DFT results

- Cs2U3MoO12 (space group R-3m): r2SCAN+U shifted to the HSE06 gap refractive index at 589 nm (E ⊥ c) 2.25, refractive index n in the crystallographic c direction at λ = 589 nm 3.07
- FeF₂·2H₂O (space group C2/m): r2SCAN+U+rVV10 shifted to the HSE06 gap refractive index at 589 nm at 32° to the c axis 1.48, index of refraction along b at a wavelength of 589 nm 1.53, refractive index n at 43° from [100] (λ = 589 nm) 1.54
- sodium neptunium tantalum nitride (Na₃Np₂TaN₆) (space group C2/m): r2SCAN shifted to the HSE06 gap refractive index at 589 nm at 13° to the c axis 2.34, refractive index n at 38° from [100] (λ = 589 nm) 2.62, real part of the refractive index at 589 nm with the electric field 19° off the b axis 2.87
- α′-AlH₃: r2SCAN shifted to the HSE06 gap index of refraction along a at a wavelength of 589 nm 1.91, index of refraction along b at a wavelength of 589 nm 1.90, refractive index n in the crystallographic c direction at λ = 589 nm 1.91
- α-BeBr₂: r2SCAN+rVV10 shifted to the HSE06 gap index of refraction along a at a wavelength of 589 nm 1.79, index of refraction along b at a wavelength of 589 nm 1.80, refractive index n in the crystallographic c direction at λ = 589 nm 1.85
- monoclinic Ga₂Se₃: r2SCAN shifted to the HSE06 gap index of refraction for 589 nm light polarized perpendicular to the bc-plane 2.84, index of refraction along b at a wavelength of 589 nm 2.86, refractive index n in the crystallographic c direction at λ = 589 nm 2.99; vs expt.: Ga2Se3 (F-43m): refractive index = 2.7 (Wemple-DiDomenico fit to the index from reflectance below the gap)
- lithium silver palladium chloride (LiAgPdCl₆) (space group P4₂nm): r2SCAN shifted to the HSE06 gap refractive index at 589 nm (E ⊥ c) 2.55, refractive index n in the crystallographic c direction at λ = 589 nm 2.02
- barium aluminum telluride (BaAl₄Te₇) (space group Pmn2₁): r2SCAN+rVV10 shifted to the HSE06 gap index of refraction along a at a wavelength of 589 nm 2.99, index of refraction along b at a wavelength of 589 nm 2.90, refractive index n in the crystallographic c direction at λ = 589 nm 2.87
- calcium ruthenium fluoride (Ca₂RuF₈) (space group C2/m): r2SCAN shifted to the HSE06 gap index of refraction along b at a wavelength of 589 nm 1.55, refractive index at 589 nm at 40° to the c axis 1.58, refractive index n at 21° from [100] (λ = 589 nm) 1.63
- thallium bismuth neptunium oxide (TlBi₂NpO₈) (space group C2/m): r2SCAN shifted to the HSE06 gap refractive index n at 22° from [100] (λ = 589 nm) 2.68, refractive index at 589 nm at 24° to the c axis 3.06, index of refraction along b at a wavelength of 589 nm 3.81
- Ag1 Cl8 H2 Pt1 (space group C2/m): r2SCAN+rVV10 shifted to the HSE06 gap refractive index n in the crystallographic c direction at λ = 589 nm 0.38, index of refraction along a at a wavelength of 589 nm 1.98, index of refraction along b at a wavelength of 589 nm 2.13
- plutonium tantalum nitride (PuTaN₃) (space group Pnma): r2SCAN shifted to the HSE06 gap index of refraction along a at a wavelength of 589 nm 4.13, index of refraction along b at a wavelength of 589 nm 4.09, refractive index n in the crystallographic c direction at λ = 589 nm 4.39
- Bi2Se2S (space group Immm): r2SCAN+rVV10 shifted to the HSE06 gap index of refraction along a at a wavelength of 589 nm 5.88, index of refraction along b at a wavelength of 589 nm 6.23, refractive index n in the crystallographic c direction at λ = 589 nm 4.64
- H4 La1 N12 P6 (space group Aem2): r2SCAN shifted to the HSE06 gap index of refraction along a at a wavelength of 589 nm 2.15, index of refraction along b at a wavelength of 589 nm 1.90, refractive index n in the crystallographic c direction at λ = 589 nm 2.14
- K2IrCl5·H2O (space group Pnma): r2SCAN shifted to the HSE06 gap index of refraction along a at a wavelength of 589 nm 1.74, index of refraction along b at a wavelength of 589 nm 1.81, refractive index n in the crystallographic c direction at λ = 589 nm 1.79
- Cl1 O8 Pa1 S2 (space group P3̄m1): r2SCAN shifted to the HSE06 gap refractive index at 589 nm (E ⊥ c) 1.99, refractive index n in the crystallographic c direction at λ = 589 nm 2.12
- RbGd(SeO4)2 (space group C2/m): r2SCAN shifted to the HSE06 gap index of refraction along b at a wavelength of 589 nm 1.62, index of refraction for 589 nm light polarized perpendicular to the bc-plane 1.62, refractive index n in the crystallographic c direction at λ = 589 nm 1.65
- Li2Cu4S3 (space group C2/m): r2SCAN shifted to the HSE06 gap n (λ = 589 nm, E nearly ⊥ bc) 2.79, index of refraction along b at a wavelength of 589 nm 3.24, refractive index at 589 nm at 8° to the c axis 3.49
- Cd3SnBr8 (space group R-3m): r2SCAN+rVV10 shifted to the HSE06 gap refractive index at 589 nm (E ⊥ c) 2.18, refractive index n in the crystallographic c direction at λ = 589 nm 2.12
- F5 Ge1 Mn1 Na1 (space group C2/c): r2SCAN+U shifted to the HSE06 gap index of refraction along b at a wavelength of 589 nm 1.55, refractive index n at 8° from [100] (λ = 589 nm) 1.58, refractive index at 589 nm approximately along c* 1.59
- potassium manganese fluoride (K₂Mn₃F₈) (space group C2/m): r2SCAN+U shifted to the HSE06 gap n (λ = 589 nm, E nearly ⊥ bc) 1.42, refractive index at 589 nm at 4° to the c axis 1.43, index of refraction along b at a wavelength of 589 nm 1.43
- Br1 Cl1 H1 Sc1 (space group P6̄m2): r2SCAN+rVV10 shifted to the HSE06 gap refractive index at 589 nm (E ⊥ c) 2.33, refractive index n in the crystallographic c direction at λ = 589 nm 2.16
- C₁₀H₂₂MgN₄O₁₆P₄ (space group P1̄): r2SCAN+rVV10 shifted to the HSE06 gap refractive index n at 36° from [100] (λ = 589 nm) 1.56, refractive index at 589 nm at 32° to the c axis 1.68, real part of the refractive index at 589 nm with the electric field 44° off the b axis 1.70
- Cl2 Cu2 O6 Se2 Sr1 (space group P2₁): r2SCAN shifted to the HSE06 gap RI (λ = 589 nm, ⊥ ab plane) 1.90, index of refraction along b at a wavelength of 589 nm 1.91, index of refraction along a at a wavelength of 589 nm 1.94
- francium copper magnesium selenide (FrCuMgSe₂) (space group Cmme): r2SCAN+rVV10 shifted to the HSE06 gap index of refraction along a at a wavelength of 589 nm 2.22, index of refraction along b at a wavelength of 589 nm 2.20, refractive index n in the crystallographic c direction at λ = 589 nm 2.25
- Bi1 Cl1 O2 Sr1 (space group Cmcm): r2SCAN shifted to the HSE06 gap with spin–orbit coupling index of refraction along a at a wavelength of 589 nm 2.07, index of refraction along b at a wavelength of 589 nm 1.97, refractive index n in the crystallographic c direction at λ = 589 nm 2.12
- thallium lead telluride (Tl₂Pb₂Te₃) (space group C2/m): r2SCAN shifted to the HSE06 gap with spin–orbit coupling refractive index n at 30° from [100] (λ = 589 nm) 4.82, refractive index at 589 nm at 31° to the c axis 4.15, index of refraction along b at a wavelength of 589 nm 5.06
- Ge2 O8 Ta1 Y1 (space group I4̄m2): r2SCAN shifted to the HSE06 gap refractive index at 589 nm (E ⊥ c) 1.95, refractive index n in the crystallographic c direction at λ = 589 nm 2.06
- Cl8 H2 Rb1 Ta1 (space group P1̄): r2SCAN+rVV10 shifted to the HSE06 gap refractive index n at 50° from [100] (λ = 589 nm) 1.83, refractive index n at 42° from [100] (λ = 589 nm) 1.84, refractive index at 589 nm at 26° to the c axis 1.89
- barium copper neptunium sulfide (Ba₂Cu₂NpS₅) (space group C2/m): r2SCAN shifted to the HSE06 gap n (λ = 589 nm, E nearly ⊥ bc) 2.67, refractive index at 589 nm at 7° to the c axis 3.20, index of refraction along b at a wavelength of 589 nm 3.11
- RaIrF6 (space group R-3): r2SCAN shifted to the HSE06 gap refractive index at 589 nm (E ⊥ c) 1.74, refractive index n in the crystallographic c direction at λ = 589 nm 1.76
- Am1 Br1 O5 Te2 (space group I4/mmm): r2SCAN+rVV10 shifted to the HSE06 gap refractive index at 589 nm (E ⊥ c) 2.33, refractive index n in the crystallographic c direction at λ = 589 nm 2.17